Simulation summary

formula & symmetry & system & method & remark & electron affinity [eV] & experimental value \\
\hline
SnSb2S2Te2 & - & neutral S-on-Te antisite (next to 3 Sb) in a sheet, under -0.5% of biaxial strain in its plane, 28-atom cell & HSE & doubtful & 4.29 & - \\
WMoTe4 & Pmmn & sheet, 1 layer & HSE06@PBE & - & 3.38 & - \\
chalcopyrite zinc germanium diarsenide(110) & - & 10.2 Å film & r²SCAN & - & 4.59 & ZnGeAs2 (chalcopyrite, I-42d): electron affinity = 4.2 eV \\
α-germanium monoselenide & - & isolated sheet, 2 layers & rev-vdW-DF2 & - & 3.73 & GeSe (Pnma): electron affinity = 4.27 eV (ionisation energy less the band gap) \\